Computed values

infinite-layer CaCuO₂, (001) slab, top layer a half layer of CuO₂, then Ca, from the bulk band edges by hybrid DFT (HSE06) -> ionisation energy 6.5 eV
SrSbAsO₆ [No. 149], (101̄1) slab, top layer O, then O and As, from the bulk band edges by hybrid DFT (HSE06) -> ionisation energy 8.9 eV
monoclinic CuNb2O6 [P21/c], (011) surface, ending in O over O, Nb, O, NbO, 2 O, O and Nb, from the bulk band edges by hybrid DFT (HSE06) -> ionisation energy 9.6 eV
YTi₂O₅ [No. 59], (021) slab, top layer O (out of TiO), then O, Ti (out of TiO) and O, from the bulk band edges by DFT (r2SCAN) -> ionisation energy 4.8 eV
KBaPO4 [Pnma], (001) surface, ending in Ba over 2 O, from the bulk band edges by hybrid DFT (HSE06) -> ionisation energy 5.5 eV
TlCl2 [I41/a], (112) surface, ending in Cl over 2 Cl, from the bulk band edges by hybrid DFT (HSE06) -> ionisation energy 7.8 eV
GaAlO₃ [No. 155], (011̄2) slab, top layer 2 O, then GaAl, from the bulk band edges by DFT (r2SCAN) -> ionisation energy 7.2 eV
cubic barium chloride [No. 225], (110) slab, top layer BaCl₂, then BaCl₂, from the bulk band edges by r2SCAN+rVV10 -> ionisation energy 7.0 eV
beryllium sulfide [No. 136], (100) slab, top layer Be, then S, from the bulk band edges by DFT (r2SCAN) -> ionisation energy 6.8 eV
LaF3 [P-3c1], (0001) surface, ending in 3 F over F, from the bulk band edges by hybrid DFT (HSE06) -> ionisation energy 10.2 eV [experiment: LaF3 (P-3c1): ionisation energy = 11.7 eV (film, ultraviolet photoemission threshold)]
LuVO₃ perovskite, (100) slab, top layer 2 O, then Lu, from the bulk band edges by r2SCAN+U -> ionisation energy 4.2 eV
AgCuAl₂S₄ [No. 121], (103) slab, top layer a half layer of Ag, then S, from the bulk band edges by hybrid DFT (HSE06) -> ionisation energy 6.0 eV
SrIn₂Se₄ [No. 70], (010) slab, top layer a half layer of Sr, then Se, from the bulk band edges by r2SCAN+rVV10 -> ionisation energy 4.7 eV
scheelite-type lutetium orthovanadate [No. 88], (101) slab, top layer Lu, then O, from the bulk band edges by DFT (r2SCAN) -> ionisation energy 6.3 eV
Mg2SnSe4 [Pnma], (010) surface, ending in half a plane of MgSe2 over MgSnSe2, from the bulk band edges by r2SCAN+rVV10 -> ionisation energy 5.8 eV
Rb₂PdSe₂ [No. 71], (001) slab, top layer Rb, then PdSe₂, from the bulk band edges by hybrid DFT (HSE06) -> ionisation energy 2.7 eV
Ga2GeO4 [Ama2], (120) surface, ending in half a plane of O over O and Ga, from the bulk band edges by DFT (r2SCAN) -> ionisation energy 6.8 eV
tantalum pentoxide [No. 51], (203) slab, top layer 2 O, then TaO₂, from the bulk band edges by DFT (r2SCAN) -> ionisation energy 6.5 eV
La₂Zn₂O₅ [No. 62], (010) slab, top layer O, then La, from the bulk band edges by DFT (r2SCAN) -> ionisation energy 3.1 eV
Mg₂B₂₄C [No. 118], (110) slab, top layer a half layer of B, then Mg, from the bulk band edges by hybrid DFT (HSE06) -> ionisation energy 4.8 eV
C₁₄H₂₀CuN₄O₁₂Zn [No. 2], (102̄) slab, top layer a half layer of H₄O₂, then HO, from the bulk band edges by hybrid DFT (HSE06) -> ionisation energy 6.1 eV
SrMg₂N₂ [No. 164], (101̄1) slab, top layer Mg, then N, from the bulk band edges by hybrid DFT (HSE06) -> ionisation energy 3.2 eV
Cu₂CdSiTe₂S₂ [No. 5], (100) slab, top layer a half layer of Cu, then Te, from the bulk band edges by DFT (r2SCAN) -> ionisation energy 4.7 eV
Gd₅Y₃O₁₂ [No. 24], (101) slab, top layer GdO₂, then Y₂O, from the bulk band edges by hybrid DFT (HSE06) -> ionisation energy 5.8 eV
hexagonal GST124 [No. 166], (101̄4) slab, top layer a half layer of Ge, then Te, from the bulk band edges by r2SCAN+rVV10 -> ionisation energy 4.6 eV
W₆PCl₁₇ [No. 5], (100) slab, top layer Cl, then 3 Cl, from the bulk band edges by r2SCAN+U+rVV10 -> ionisation energy 7.0 eV
Ag₂HfTe₃ [No. 12], (201̄) slab, top layer Te, then Te and HfTe, from the bulk band edges by r2SCAN+rVV10 -> ionisation energy 5.1 eV
K3FeO3 [C2/m], (11-1) surface, ending in K over K2O, from the bulk band edges by hybrid DFT (HSE06) -> ionisation energy 3.4 eV
Ca₂InNbO₆ [No. 14], (010) slab, top layer O, then O, from the bulk band edges by DFT (r2SCAN) -> ionisation energy 7.4 eV
B6P [R-3m], (01-12) surface, ending in B over 2 B, from the bulk band edges by DFT (r2SCAN) -> ionisation energy 6.2 eV
C₈H₁₆Mn₃N₆O₁₆ [No. 2], (110) slab, top layer a half layer of H, then a half layer of H and OH, from the bulk band edges by r2SCAN+U+rVV10 -> ionisation energy 5.0 eV
CuSeO₄·5H₂O [No. 2], (011) slab, top layer O (out of OH₂), then 2 H (out of OH₂) and H, from the bulk band edges by hybrid DFT (HSE06) -> ionisation energy 8.2 eV